CaScPd₆Ge in P2₁/m by r2SCAN meta-GGA → mean atomic volume 17.2 A^3/atom
Ca₇La in Im-3m by r2SCAN meta-GGA → E_form 0.05 eV/atom
YZnSn in P3m1 by r2SCAN meta-GGA → mean atomic volume 22.9 A^3/atom
RaNi₂GeP in P4/nmm by r2SCAN meta-GGA → crystal density 7.32 g/cc, decomposition energy (negative if stable) 54 meV atom⁻¹, crystal binding energy relative to isolated atoms 4.20 eV/atom, total density of states (TDOS) at EF 0.68 per eV per atom
La3Bi5Se12 in Cm by r2SCAN+rVV10 → E_form -1.08 eV/atom
Se in Pm-3m by DFT (PBE) → mean atomic volume 22.7 A^3/atom [expt.: Se (P21/c): volume = 28.47 Å³/atom (173 K, diffraction)]
NaCo2S2 in P-3m1 by r2SCAN meta-GGA → maximum atomic magnetic moment μ_max 1.92 μB, μ0M 0.00 T, spin polarization ratio at the Fermi energy (absolute value) 0.0 %, lowest energy among non-FM spin configurations, referenced to FM -15 meV per magnetic atom
V₂SI₂ in I4/mmm by r2SCAN+rVV10 → mean atomic volume 27.1 A^3/atom